Task: estimate the HISS result for CaLaGa4 (space group Imm2, #44).
Answer: Debye temperature from elastic constants 300.6 K

Task: estimate the N12 result for AuTaO3 (space group R-3c, #167).
Answer: Debye temperature from elastic constants 368.4 K

Task: estimate the DFT-PBEsol result for CsInS2 (space group I4/mcm, #140).
Answer: Debye temperature from elastic constants 184.3 K

Task: estimate the GFN1-xTB (tight binding) result for ordered GaP0.6As0.4 (space group Imm2, #44).
Answer: Debye temperature from elastic constants 333.7 K

Experiment gives SrPd2As2 (ThCr2Si2-type, collapsed tetragonal, I4/mmm) a Debye temperature of 298 K (single crystal, calorimetric, low-temperature heat capacity).
Task: estimate the DFT-PBEsol result for SrPd2As2 (space group Fmmm).
Answer: Debye temperature from elastic constants 272.2 K

Q: What does SevenNet-0 (machine-learned potential) give for InAl2NAs2 (space group Cm, #8) (remark: doubtful: it relaxed to a cell whose proportions differ from the given one's by over 8%)?
A: The Debye temperature from elastic constants is 262.7 K.

Task: estimate the DFT-PBEsol result for Ti2CoPb (space group F-43m, #216).
Answer: Debye temperature from elastic constants 267.8 K

Task: estimate the PET-MAD-S 1.6 (machine-learned potential) result for Cd2SnS3 (space group Immm, #71).
Answer: Debye temperature from elastic constants 271.2 K

Task: estimate the PET-OMAD-S (machine-learned potential) result for Cd4Hg2S3Se3 (space group Cm, #8).
Answer: Debye temperature from elastic constants 174.6 K

Q: What does DFT-PBEsol give for Ca2Bi3 (space group Immm, #71)?
A: The Debye temperature from elastic constants is 142.4 K.

Q: What does DFT-PBEsol give for YZrZn2 (space group Fm-3m, #225)?
A: The Debye temperature from elastic constants is 281.2 K.

Task: estimate the DFT-PBEsol result for Y2RuNiZn (space group Imm2, #44).
Answer: Debye temperature from elastic constants 287.8 K

Q: What does DFT-PBEsol give for AgTlSe2 (space group R-3m, #166)?
A: The Debye temperature from elastic constants is 187.8 K.

Task: estimate the WC result for BaCaMo2O8 (space group I-4).
Answer: Debye temperature from elastic constants 333.0 K

Q: What does DFT-PBEsol give for CuSnAsTe (space group R3m, #160)?
A: The Debye temperature from elastic constants is 201.0 K.

Task: estimate the DFT-HSE06 result for WCu2In (space group P4/mmm).
Answer: Debye temperature from elastic constants 317.8 K

Task: estimate the DFT-PBEsol result for ordered Zr0.5Ti0.5As (space group R-3m, #166).
Answer: Debye temperature from elastic constants 401.1 K

Task: estimate the DFT-PBEsol result for La2PtAu (space group R-3m).
Answer: Debye temperature from elastic constants 160.8 K

Task: estimate the DFT-PBEsol result for PdNiCuIn (space group I-4m2).
Answer: Debye temperature from elastic constants 315.2 K

Task: estimate the DFT-PBEsol result for NiGe2 (space group Fm-3m, #225).
Answer: Debye temperature from elastic constants 294.2 K

Q: What does DFT-PBEsol give for ordered Ta2W0.5Mo0.5Ru (space group Amm2, #38)?
A: The Debye temperature from elastic constants is 369.8 K.

Q: What does MACE-MPA-0 (machine-learned potential) give for InGaAl2SbAs3 (space group Cm)?
A: The Debye temperature from elastic constants is 258.8 K.

Q: What does DFT-PBEsol give for Pb5GeTe6 (space group C2/m, #12)?
A: The Debye temperature from elastic constants is 195.6 K.

Task: estimate the DFT-PBEsol result for Ti2MoGeSi5 (space group C2, #5).
Answer: Debye temperature from elastic constants 691.8 K

Q: What does DFT-PBEsol give for HfZrSi (space group Ima2, #46)?
A: The Debye temperature from elastic constants is 413.3 K.

Task: estimate the PET-MAD-S 1.6 (machine-learned potential) result for TiPtSi (space group P63mc, #186).
Answer: Debye temperature from elastic constants 374.6 K

Task: estimate the DFT (LDA) result for NaCuS (space group P63/mmc).
Answer: Debye temperature from elastic constants 359.1 K

Task: estimate the DFT-PBEsol result for Ti6Mn3TlCd2 (space group Cmmm, #65).
Answer: Debye temperature from elastic constants 352.8 K

Task: estimate the PET-OMAD-S (machine-learned potential) result for Al3P2As (space group Pmn21, #31).
Answer: Debye temperature from elastic constants 451.6 K

Task: estimate the MACE-MPA-0 (machine-learned potential) result for In2AlGa3N6 (space group P1, #1).
Answer: Debye temperature from elastic constants 518.8 K

Task: estimate the PET-OMat-S+D3(BJ) (machine-learned potential) result for Sr4AsSe2I (space group P2/m, #10).
Answer: Debye temperature from elastic constants 234.8 K

Q: What does DFT-PBEsol give for LiY2C3O9F (space group P-6m2, #187)?
A: The Debye temperature from elastic constants is 526.6 K.